First-principles data

Formula  Symmetry  System  Functional  Remark  Result  experiment
intermetallic IrAl3  No. 187  -  DFT-PBE  doubtful  mean Fermi velocity ⟨vF⟩ 5.635 10⁵ m/s  -
TiNbAlC (titanium niobium aluminum carbide)  No. 164  +2.4% axial strain along [1-100] at fixed cross-section  DFT-PBE  doubtful: the k-mesh, or the interpolation on it, may be too coarse  density of states N(E) averaged over approximately EF ± 0.2 eV 0.327 states/eV per atom  -
TaSiC2  No. 186  -  PET-MAD-S 1.6 (machine-learned potential)  -  ΔEf -0.05 eV per atom  -
wurtzite AlSb  -  ε_biax = -1.5% in the (0001) plane  PBE+D3(BJ)  -  volume per atom 28.6 Å³ per atom  unstrained AlSb (F-43m): volume = 28.86 Å³/atom (diffraction)
Na2CdSnO4 (sodium cadmium tin oxide)  No. 119  at 3 GPa  GLLB-SC  -  calculated minimum vertical band gap 3.669 eV  -
Cs4RhAuC4 (cesium rhodium gold carbide)  No. 164  -  HSE06@PBE  -  calculated minimum vertical band gap 1.603 eV  -
NaSrTa2O6 (sodium strontium tantalum oxide)  No. 65  ε_biax = +1% in the (001) plane  DFT (LDA)  -  maximum distance from O to its first-shell neighbors 1.996 Å; perpendicular strain ε⊥ along the (001) normal -0.452 %  -
PdPtCo2O4  C2/m  +1% biaxial strain in the (010) plane  SevenNet-l3i5 (machine-learned potential)  -  E(ε) − E(0) 2.106 meV/atom; average in-plane stress (σxx + σyy)/2 (tensile > 0) 3.018 GPa  -
TiGeO4  No. 113  ε_biax = -0.75% in the (001) plane  rigid-ion Morse (force field)  -  E(ε) − E(0) 1.718 meV/atom; average in-plane stress (σxx + σyy)/2 (tensile > 0) -3.668 GPa  -
ordered Si0.5Sn0.5  No. 8  -0.75% uniaxial strain parallel to [010]  DFT-PBE  -  calculated energy band gap 0.00 eV  -
LiMg6GaO8  P4/mmm  -1% uniaxial strain along [110]  DFT-PBE  -  lowest zone-center optical phonon frequency (negative if imaginary) 143.7 cm⁻¹; relative permittivity εr (electronic contribution, averaged over directions) 3.424; long-wavelength index of refraction (isotropic average) 1.850  -
Co2ZrSnH6 (cobalt zirconium tin hydride)  No. 38  FM  DFT-r2SCAN  -  net magnetic moment μ 0.28 Bohr magnetons per atom  -
Li3AuB4C4  P2/m  -  MACE-MPA-0 (machine-learned potential)  -  ΔEf -0.25 eV per atom  -
TaReSe4 (tantalum rhenium selenide)  No. 187  at 1 GPa  optB88-vdW  -  volume per atom 21.6 Å³ per atom  -
MnO2  P42nm  +1% biaxial strain in the (001) plane  DFT-PBE  -  unit-cell edge length a 4.483 Å; c 2.849 Å; ρ 5.043 g cm⁻³; mean nearest-neighbour distance 1.872 Å; minimum first-shell distance around Mn 1.872 Å; maximum distance from Mn to its first-shell neighbors 1.935 Å  unstrained MnO2 (polianite, P42/mnm): density = 4.9 g/cm³
GaAlPAs  Pmm2  -0.8% uniaxial strain along [010]  DFT-PBEsol  doubtful  relative permittivity εr (electronic contribution, averaged over directions) 10.39; long-wavelength index of refraction (isotropic average) 3.223  -
β′-RuTa  -  at 3 GPa  DFT-PBE  -  density of states N(E) averaged over approximately EF ± 0.2 eV 0.954 states/eV per atom; mean Fermi velocity ⟨vF⟩ 5.155 10⁵ m/s  -
WSe3 (tungsten selenide)  No. 129  -  GFN1-xTB (tight binding)  doubtful: it relaxed to a cell whose proportions differ from the given one's by over 8%  density of states N(E) averaged over approximately EF ± 0.2 eV 0.199 states/eV per atom  -
YTe  Fm-3m  on the lattice of LaTe  LAK  -  density of states N(E) averaged over approximately EF ± 0.2 eV 0.762 states/eV per atom; mean Fermi velocity ⟨vF⟩ 6.352 10⁵ m/s  -
BaSrIn2O5  Cc  +1.5% uniaxial strain along [100], other dimensions held  DFT-PBE  -  calculated energy band gap 0.99 eV  -
intermetallic Ag2AuSn  No. 25  -  RPBE  -  volume per atom 20.6 Å³ per atom  -
ZrGeO4  No. 119  at 6 GPa  AM05  without LO-TO splitting  top zone-centre optical mode 749 cm⁻¹  ZrGeO4 (I41/a) at ambient pressure: highest zone-centre phonon = 802 cm⁻¹ (powder, Raman spectroscopy)
Sr2RuSnO6 (strontium ruthenium tin oxide)  No. 12  -  DFT-PBE  -  net magnetic moment μ 0.20 Bohr magnetons per atom  -
ordered TiS0.25Se1.75  -  atomically thin sheet, constrained to the Sn4SSe7 lattice  DFT-PBE  -  mean nearest-neighbour distance 2.497 Å; vertical distance between the top and bottom atoms 2.856 Å; mean bond length between the Ti site and its 6 nearest neighbours 2.623 Å  -